Calculated properties

r2SCAN+U predicts that Li5Fe4O9 (space group C2/m) has a computed band gap of 0.0 eV.
HSE06 predicts that Cs2InSbBr6 (space group Fm-3m) has a computed band gap of 0.5 eV.
GW (G0W0@r2SCAN) predicts that Th3Ni3Bi4 (space group I-43d) (start: r²SCAN) has a computed band gap of 1.0 eV.
HSE06 predicts that Li3TlF6 (space group R3) has a computed band gap of 5.2 eV.
DD-RSH-CAM with spin-orbit coupling gives LuCl3 (space group R-3) a computed band gap of 8.6 eV.
HSE06 predicts that Sn2P2S6 (space group Cc) has a computed band gap of 2.9 eV.
r2SCAN predicts that RaMn(CO3)F2 (space group P63/m) has a computed band gap of 3.6 eV.
As measured, SrZn2P2 (P-3m1) has a band gap of 1.7 eV (powder, diffuse reflectance). r2SCANh predicts that SrZn2P2 (space group P-3m1) has a computed band gap of 1.6 eV.
r2SCAN predicts that Na4WO5 (space group I4) has a computed band gap of 4.1 eV.
r2SCAN gives Cs2BeTi3O8 (space group P-4m2) a computed band gap of 3.5 eV.
r2SCAN gives Bi2MgHfO6 (space group R3) a computed band gap of 3.5 eV.
HSE06 gives Cs2BiInI6 (space group I4/m) a computed band gap of 1.0 eV.
r2SCAN+rVV10 predicts that RbKPtC2 (space group P3m1) has a computed band gap of 1.1 eV.
HSE06 gives LuBiWO6 (space group C2/m) a computed band gap of 3.5 eV.
HSE06 predicts that RbNaS (space group P4/nmm) has a computed band gap of 3.5 eV.
HSE06 gives BaPtH6 (space group R-3m) a computed band gap of 3.9 eV.
r2SCAN predicts that Cs2AgNbSe4 (space group Fddd) has a computed band gap of 1.8 eV.
DD-r2SCANH with spin-orbit coupling predicts that Li2ZnCl4 (space group I-4) has a computed band gap of 8.4 eV.
r2SCAN+rVV10 gives Cs2LiRuBr6 (space group P-3m1) a computed band gap of 0.6 eV.
In the lab, LiGaO2 (Pna21) shows a band gap of 5.6 eV (powder, optical band gap). r2SCANh gives LiGaO2 (space group I-42d) a computed band gap of 4.9 eV.
HSE06 gives LaCeTeF4 (space group R3m) a computed band gap of 3.0 eV.
HSE06 predicts that CsZn4Sb3 (space group P4/mmm) has a computed band gap of 0.0 eV.
In the lab, RhSeCl (P63mc) shows a band gap of 1.4 eV (powder, 295 K, transmission EELS onset). HSE06 gives RhSeCl (space group P3m1) a computed band gap of 2.1 eV.
r2SCAN0 gives MgB2O4 (space group P2_1) a computed band gap of 9.2 eV.